DFT results

Compound & Space group & System & Theory & Volume [Å³ per atom] & experimental value \\
\hline
tetragonal spinel Cu2GeO4 & - & - & DFT (r2SCAN) & 10.8 & - \\
tetragonal Be4Ga4Ir7Os & I4mm & no spin & DFT (r2SCAN) & 12.4 & - \\
tetragonal Te2W3 & I4/mmm & - & optB86b-vdW & 20.3 & - \\
rhombohedral Cu2InSr2 & R-3m & - & r2SCAN+rVV10 & 30.2 & - \\
Ba4Ag4Si2Te9 & Pbam & - & DFT (r2SCAN) & 32.5 & - \\
orthorhombic Bi3O7Pt & C222_1 & - & r2SCAN+rVV10 & 14.0 & - \\
hexagonal AgLa3Se7Sn & P6_3 & - & r2SCAN+rVV10 & 26.6 & - \\
tetragonal Ba2Ge2MnO7 & P-42_1m & - & hybrid DFT (HSE06) & 16.8 & - \\
triclinic Bi3O6Y & P1 & no spin & DFT (r2SCAN) & 17.4 & - \\
C11b niobium disilicide & - & - & DFT (r2SCAN) & 14.7 & NbSi2 (P6222): volume 14.60 Å³/atom (diffraction) \\
Be8PbSi8Sb15 & C2 & - & DFT (PBEsol) & 24.2 & - \\
cubic Ni6Pr3Si2 & Im-3m & - & DFT (r2SCAN) & 16.2 & - \\
monoclinic Al4O15Sr6Y2 & C2 & - & DFT (r2SCAN) & 14.4 & - \\
La18Mn8GeSb36 & C2 & - & DFT (r2SCAN) & 29.8 & - \\
LiNb36B24 & P4/m & no spin & DFT (r2SCAN) & 12.6 & - \\
tetragonal BF5Pd & P4/n & - & r2SCAN+rVV10 & 12.1 & - \\